First-principles data

| Compound | Space group | Case | Method | Result | experiment |
|---|---|---|---|---|---|
| A15 Nb3Ge | Pm-3n | - | r²SCAN | density 8.57 g/cm³; energy above competing phases 50 meV/atom; states at Fermi level 1.35 per eV per atom | density 8.47 g/cm³ (β-W type, X-ray density) |
| YMoO3 | Pnma, orthorhombic | (121) surface plane | r²SCAN | ionization potential 3.45 eV | - |
| BaPdPtSb2 | P4/nmm, tetragonal | - | r²SCAN | net magnetic moment 0.00 μB per atom | - |
| La2MgN2 | I4/mmm, tetragonal | - | optB86b-vdW | computed band gap 0.00 eV | - |
| Zn4Ta2O9 | P-3c1, trigonal | - | HSE | computed band gap 4.77 eV | - |
| Li4Ba3Bi4 | Immm, orthorhombic | - | r²SCAN | volume 30.7 Å³ per atom | - |
| Ti2SiN | P6_3/mmc, hexagonal | - | r²SCAN | formation energy -1.31 eV per atom | - |
| Ta2Ni3Se8 | Pbam, orthorhombic | - | r²SCAN | formation energy -0.69 eV per atom | - |
| YAG (Y3Al5O12) | Ia-3d, cubic | - | r²SCAN | formation energy -3.58 eV per atom | formation enthalpy -7177 kJ/mol (298 K, calorimetry) |
| LaBO3 | Pnma | - | r²SCAN | lattice thermal conductivity in its best direction at 300 K by the Boltzmann equation in r2SCAN 4.15 W/(m K) | - |
| V6RhCu | Pm-3, cubic | (111) surface plane | r²SCAN | surface energy 2.93 J/m² | - |
| arsenopyrite-type FeAsTe | - | - | phonons at Γ and the response to a field (r²SCAN+rVV10) | static permittivity, as AMSET was given it 30.4; polar phonon's effective energy 39 meV | - |